1. Ca2ScO3 [Immm], (001) surface, 14.8 Å film: MS0 (remark: doubtful: it includes the strain energy of another functional's geometry) specific surface energy 0.60 J m-2
2. MnFeAl<sub>2</sub> intermetallic, (110) surface slab, thickness ~8 Å, Ti replacing the outermost Al atoms: DFT-PBEsol magnetic moment per atom 0.58 μ_B/atom
3. (100) YBa<sub>2</sub>O<sub>3</sub>F surface [P4/nmm], film 10.8 angstroms in thickness: r²SCAN+D3(BJ) calculated E<sub>g</sub>^dir 2.942 eV
4. YSc2In3Se6 [C2/m], Pb substituting for In (site 1 of 2), 1 in 9: DD-r²SCANH calculated largest spacing between adjacent energy levels near the Fermi level 0.450 eV, calculated ε(lowest unoccupied) − ε(highest occupied) 0.450 eV, cell spin magnetic moment 1 μ_B, largest local magnetic moment (spin contribution) 0.314 μ_B
5. Ni [Fm-3m]: DFT-PBEsol magnetic moment per atom 0.63 μ_B/atom; vs experiment: saturation moment per atom 0.615 μB (fcc, 0 K)
6. rutile GeO2 [P42/mnm], Mo substituting for Ge, 1 in 8: DD-RSH-CAM calculated largest spacing between adjacent energy levels near the Fermi level 3.584 eV, calculated ε(lowest unoccupied) − ε(highest occupied) 3.584 eV, cell spin magnetic moment 2 μ_B, largest local magnetic moment (spin contribution) 1.270 μ_B; vs experiment: undoped GeO2 (rutile, P42/mnm): band gap 4.68 eV (10 K, optical absorption)
7. MnS2 [P63mc]: MS1 largest local magnetic moment (spin contribution) 2.935 μ_B; vs experiment: MnS2 (pyrite, Pa-3): ordered moment 5 μB (for Mn)
8. Sr<sub>2</sub>SnI<sub>6</sub> (strontium tin iodide) [C2/m], free-standing 2D crystal, 2 layers thick: HSE06+D3 electron affinity 3.45 eV
9. WCoPt<sub>2</sub> intermetallic [I4/mmm], substitutional hafnium impurity at the tungsten site, 1-in-9 replacement: DFT-PBEsol electronic DOS in a window of about ±0.4 eV centered on the Fermi energy 0.969 states/eV per atom, near-E<sub>F</sub> spin polarization -27.73 %, cell spin magnetic moment 5.918 μ_B, largest local magnetic moment (spin contribution) 1.054 μ_B
10. Ti3B4 [Immm]: DFT-PBEsol volume per atom 9.5 A^3/atom
11. TiTa2Nb5C4 [P3m1], Sc substituting for Ti, 1 in 4: DFT-r2SCAN electronic DOS in a window of about ±0.4 eV centered on the Fermi energy 0.489 states/eV per atom
12. TiNbSi<sub>4</sub> (titanium niobium silicide) [C2/m], substitutional tungsten impurity at the niobium site, doped with 25% tungsten: DFT-PBEsol electronic DOS in a window of about ±0.4 eV centered on the Fermi energy 0.430 states/eV per atom
13. Ti<sub>2</sub>PdIn intermetallic [P4/mmm]: DFT-PBEsol electronic DOS in a window of about ±0.4 eV centered on the Fermi energy 1.154 states/eV per atom
14. La<sub>2</sub>Rh<sub>4</sub>AgAs<sub>3</sub> (lanthanum rhodium silver arsenide) [C222], substitutional copper impurity at the rhodium site (site 2 of 3), 1-in-12 replacement: r²SCAN+SOC electronic DOS in a window of about ±0.4 eV centered on the Fermi energy 0.530 states/eV per atom
15. CaHF [F-43m]: DFT (LDA) optical absorption threshold at 10 per micron 4.808 eV, reflectivity at 589 nm 8.400 %, n at 589 nm 1.816, extinction coefficient k at 589 nm 0.000, n at 193 nm 2.119, extinction coefficient k at 193 nm 0.517
16. TaSn2S3Se3 [P3m1], neutral Se-on-Sn antisite (site 2 of 2), 36-atom cell: HSE06+D3(BJ) electronic DOS in a window of about ±0.4 eV centered on the Fermi energy 0.189 states/eV per atom
17. ZnHgC<sub>4</sub>N<sub>4</sub>Se<sub>4</sub> [P1], neutral carbon vacancy, 28-site supercell: DD-r²SCANH calculated largest spacing between adjacent energy levels near the Fermi level 3.534 eV, calculated ε(lowest unoccupied) − ε(highest occupied) 3.534 eV, cell spin magnetic moment 2 μ_B, largest local magnetic moment (spin contribution) 0.974 μ_B
18. La<sub>3</sub>TiSb<sub>5</sub> (lanthanum titanium antimonide) [P6<sub>3</sub>/mcm], substitutional hafnium impurity at the titanium site, 1-in-4 replacement: DFT-r2SCAN (remark: doubtful) electronic DOS in a window of about ±0.4 eV centered on the Fermi energy 0.303 states/eV per atom
19. body-centered cubic sodium, neutral vacancy, 32-atom supercell, elemental reference states: r²SCAN+rVV10 E<sub>f</sub> 0.41 eV; vs experiment: Na (bcc, Im-3m): vacancy formation energy 0.4 eV (approximate, may include vacancy clusters)
20. (10-10) strontium zinc oxide surface [P3<sub>1</sub>21], film 16.3 angstroms in thickness: DFT-HSE06 ionisation energy 5.18 eV
21. Ti<sub>2</sub>Nb<sub>2</sub>C<sub>3</sub> (titanium niobium carbide) [C2/m], (001) surface plane, film 15.8 angstroms in thickness: DFT-PBEsol work function 3.44 eV
22. Cr<sub>5</sub>P<sub>4</sub> (chromium phosphide) [I4/m]: r²SCAN-L electronic DOS in a window of about ±0.4 eV centered on the Fermi energy 0.594 states/eV per atom
23. zinc-blende boron phosphide, substitutional tellurium impurity at the boron site, 1-in-27 replacement: DFT (LDA) (remark: doubtful) cell spin magnetic moment 0.000 μ_B, largest local magnetic moment (spin contribution) 0.000 μ_B
24. Ge<sub>3</sub>AsP<sub>2</sub> [C2/m], substitutional aluminum impurity at the germanium site (next to 1 Ge and 3 P), 1-in-18 replacement: r²SCAN+D3(BJ) energy of substitution -0.42 eV
25. Y<sub>2</sub>CrFe intermetallic [R3m], substitutional manganese impurity at the chromium site, 1-in-7 replacement: DFT-r2SCAN energy of substitution -0.36 eV
26. PdAl2 [Fm-3m], (110) surface, 18.7 Å film: DFT (LDA) electronic DOS in a window of about ±0.2 eV centered on the Fermi energy 0.390 states/eV per atom
27. MgZnGa<sub>4</sub>O<sub>8</sub> (magnesium zinc gallium oxide) [C2/m], neutral gallium vacancy (4-fold site), 28-site supercell: r²SCAN+rVV10 cell spin magnetic moment 3 μ_B, largest local magnetic moment (spin contribution) 0.612 μ_B
28. Hf<sub>3</sub>Ti<sub>2</sub>C<sub>5</sub> (hafnium titanium carbide) [C2/m], substitutional tantalum impurity at the titanium site, 1-in-6 replacement: DFT-r2SCAN energy of substitution -0.14 eV
29. LaAuInGa2 [Imm2]: N12 formation energy -0.62 eV/atom
30. GaInSTe [Pm]: PBEsol+D3(BJ) calculated largest spacing between adjacent energy levels near the Fermi level 0.820 eV, calculated ε(lowest unoccupied) − ε(highest occupied) 0.820 eV
31. TiSnSSe3 [Cm], sheet, 1 layer: rVV10 electronic DOS in a window of about ±0.2 eV centered on the Fermi energy 0.236 states/eV per atom
32. CoCu<sub>2</sub>Al intermetallic [R3m]: PET-OMat-S (machine-learned potential) lowest optical phonon frequency at Γ (imaginary shown as negative) 91.03 cm^-1